DFT results

Zr₃Te₂Se in R32; PBEsol; bulk modulus 112 GPa
IrGe2 in Fm-3m, on the lattice of IrSn2; r2SCAN+rVV10; density of states within about 0.2 eV of the Fermi level 0.469 states/eV per atom; mean Fermi velocity 6.737 10⁵ m/s; Drude plasma energy (mean over directions) 5.425 eV; resistivity times mean free path, ρλ (mean over directions) 13.01 10⁻¹⁶ Ω m²
RbPSe₃ in Immm; r²SCAN; formation energy -0.65 eV per atom
Ga₅AlP₂Sb₄ in P3m1; PBEsol; elastic constant C44 30.15 GPa; Poisson's ratio (Hill average) 0.261; Vickers hardness (empirical estimate) 5.042 GPa; longitudinal speed of sound in a polycrystal 4.559 km/s; transverse speed of sound in a polycrystal 2.592 km/s; elastic Debye temperature 290.5 K
Ge₄SF₆ in R3; rVV10 (remark: without LO-TO splitting); highest zone-center phonon 440 cm⁻¹
YAlGa in P6̄m2; GAM (remark: doubtful: it relaxed to a cell whose proportions differ from the given one's by over 8%; without LO-TO splitting); highest zone-center phonon 349 cm⁻¹
RbVCl3 in P63/mmc, on the lattice of CsVCl3; WC; largest spin moment on one atom 2.438 μB; vs expt.: unstrained RbVCl3 (P63/mmc): ordered moment 2.31 μB (for V, extrapolated to 0 K, by neutron scattering)
TiW₂MoSi₈ in Cmmm; r²SCAN; volume 13.5 Å³ per atom
La2PdSi3 in Pmm2, +3% biaxial strain in the (001) plane, other dimensions held; HSE06; calculated band gap 0.00 eV
Rb₂Li₂ZnCdSe₄ in C222, on the lattice of Rb2Li2MgZnSe4; r²SCAN (remark: without LO-TO splitting); highest zone-center phonon 376 cm⁻¹
Cs₂LiSbCl₆ in Fm3̄m, on the lattice of Cs2LiYCl6; optB88-vdW; calculated smallest direct gap 3.273 eV
HgZn₃S₃Se in P3m1; DD-RSH-CAM; calculated smallest direct gap 2.335 eV